Calculated properties

Crystal; Symmetry; Case; Functional; Remark; Result; lab value
SiO2; P6322; -; DFT (PBE); without LO-TO splitting; top zone-centre optical mode 1226 cm^-1; SiO2 (P42/mnm): highest zone-centre phonon 966.2 cm⁻¹ (Raman)
In4Al2P3As3; Pmm2, no. 25; -; PET-OMAD-S (machine-learned potential); -; cell volume per atom 24.9 Å^3/atom; -
ScAlN2; P-6m2, no. 187; -; DFT (PBEsol); -; theoretical smallest direct gap 1.772 eV; -
Sr2RuNbO6; I4/m, no. 87; -; DFT (PBEsol); -; magnetic moment 0.10 Bohr magnetons per atom; -
SnSiO4; P-3m1, no. 164; -; MACE-MPA-0 (machine-learned potential); -; lowest optical-branch frequency at the BZ center (negative for an imaginary mode) -233.4 cm^-1; -
SrSnO3 (strontium stannate); Imma, no. 74; -; r2SCAN meta-GGA; doubtful: it includes the strain energy of another functional's geometry; energy relative to the Pnma phase 3.25 meV/atom; -
SnGeS2Se2; Pm, no. 6; +1.6% [001] uniaxial strain; vdW-DF-cx; -; theoretical E_g 0.20 eV; -
NaTaO3; Pnma; at 8 GPa; DFT (PBE); -; theoretical E_g 3.06 eV; NaTaO3 (perovskite, Pnma) at ambient pressure: band gap 4.0 eV (approximate)
Hf2ZrGeO8; R3m, no. 160; -; SevenNet-0 (machine-learned potential); -; enthalpy of formation -2.83 eV per atom; -
Ta2S5; Pbam, no. 55; pressure: 3 GPa; DFT-LDA; doubtful: it includes the strain energy of another functional's geometry; enthalpy relative to the Cmmm phase -34.33 meV/atom; -
Pt4Pd; C2/m, no. 12; biaxially strained by -0.5% in the (001) plane; MACE-MPA-0 (machine-learned potential); -; cell volume per atom 15.6 Å^3/atom; -
InGa4Sb5; I-4m2; -; revPBE; -; theoretical E_g 0.00 eV; -
Cd2SeTe; P3m1, no. 156; -; PBE0@PBE; -; theoretical E_g 1.55 eV; -
Ge2InSbTe5; P-3m1; +0.8% biaxial strain in the (0001) plane; rev-vdW-DF2; -; "a-axis length 4.267 Å; cell length c 34.32 Å; calculated density 6.260 g/cc; mean nearest-neighbour (NN) spacing 2.939 Å; shortest center-to-vertex distance in the In coordination polyhedron 2.944 Å; longest center-to-vertex distance in the In coordination polyhedron 3.116 Å"; unstrained Ge2InSbTe5 (trigonal, P-3m1): density 6.4356 g/cm³ (X-ray density from lattice parameters)
o-hafnium oxide; Pca2_1, no. 29; -; DFT (PBEsol); -; "calculated density 10.70 g/cc; mean nearest-neighbour (NN) spacing 2.054 Å; a-axis length 5.205 Å; b 4.998 Å; cell length c 5.021 Å; average distance from the Hf site to its 7 nearest neighbors 2.133 Å"; HfO2 (phase not stated): density 10.2 g/cm³
GaSb3Se3Te3; Cm; -; optB88-vdW; doubtful; mean density of states in a window of roughly ±0.2 eV centred on E_F 0.104 states/eV per atom; -
SnZr3Ge4; P3m1, no. 156; -; PET-MAD-S 1.6 (machine-learned potential); -; cell volume per atom 26.8 Å^3/atom; -
Zn2SnGeN4; Pc; -; PET-OMat-S+D3(BJ) (machine-learned potential); -; "shear modulus (VRH average) 79.59 GPa; Hill Young's modulus E_H 203.7 GPa"; -
Ca4NSbBr2; I-4m2, no. 119; -; revPBE+D3(BJ); -; hole eff. mass (directional harmonic avg.) 0.924 m_e; -
PtNi3Ge2Si2; Pm; -; SevenNet-l3i5 (machine-learned potential); -; cell volume per atom 13.7 Å^3/atom; -
KBiTe2; R-3m, no. 166; -; DFT (PBE); -; enthalpy of formation -0.63 eV per atom; -
ZrNbSi4; C2/m, no. 12; -; SevenNet-0 (machine-learned potential); -; enthalpy of formation -0.58 eV per atom; -
MnGa2Se4 (manganese gallium selenide); I-42m, no. 121; biaxially strained by -1.6% in the (001) plane; DFT (PBE); -; "largest atomic spin magnetic moment 4.069 μB; ΔE vs. the undeformed cell 3.257 meV/atom; average in-plane stress (tensile positive) -1.189 GPa"; unstrained MnGa2Se4 (I-4): ordered moment 4.8 μB (for Mn, neutron powder diffraction at 4.2 and 3 K)
CdZnS2; P3m1; -; Stillinger-Weber (force field); -; cell volume per atom 22.2 Å^3/atom; -